* AgCo4MnTe7Se (R3m): DFT-PBEsol V/N 21.7 Å^3/atom
* GaIn$_2$P$_2$As (I$\bar{4}$m2): DFT-PBEsol V/N 24.4 Å^3/atom
* CuK$_2$Rb$_3$As$_2$ (R$\bar{3}$m): PET-OMat-S (machine-learned potential) V/N 34.1 Å^3/atom
* α-CrSr$_2$O$_4$ (I4/mmm): DFT-r2SCAN V/N 12.9 Å^3/atom [experiment: CrSr2O4 (Pna21): volume 14.80 Å³/atom (diffraction)]
* barium monosulfide (P6$_3$/mmc): DFT-r2SCAN V/N 32.6 Å^3/atom [experiment: BaS (Fm-3m): volume 32.58 Å³/atom (diffraction)]
* Al$_9$Pd$_5$Ag (R3): PET-MAD-S 1.6 (machine-learned potential) V/N 16.2 Å^3/atom
* Al$_2$HgZn$_3$Ba$_2$Ge$_2$ (C2): DFT-PBEsol V/N 21.9 Å^3/atom
* Li$_2$FrAs (Pmmn): DFT-PBEsol V/N 26.7 Å^3/atom
* InAuTe$_4$ (P$\bar{1}$): HSE12s (remark: doubtful) V/N 30.9 Å^3/atom
* Al$_8$Cu$_2$Pt$_2$Ca$_3$Sr (Cm): PET-OMat-S (machine-learned potential) V/N 20.3 Å^3/atom
* ZrHf$_2$PbO$_7$ (P2$_1$/m): SevenNet-l3i5+D3(BJ) (machine-learned potential) V/N 14.7 Å^3/atom
* Ca$_2$Ru$_4$B$_2$Sn$_3$Si (I4mm): DFT (LDA) V/N 16.8 Å^3/atom
* AlAgTlF$_5$ (Imm2): rev-vdW-DF2 (remark: doubtful) V/N 18.3 Å^3/atom
* Cu$_3$O$_2$F$_2$ (P2$_1$/c): DFT-PBEsol (remark: doubtful) V/N 11.3 Å^3/atom
* Mg$_2$Pb$_2$SnSe$_2$Te$_3$ (Imm2): PET-MAD-S 1.6 (machine-learned potential) V/N 29.1 Å^3/atom
* L12-ordered Pt$_3$Co: DFT-r2SCAN V/N 14.5 Å^3/atom [experiment: volume 14.06 Å³/atom (diffraction)]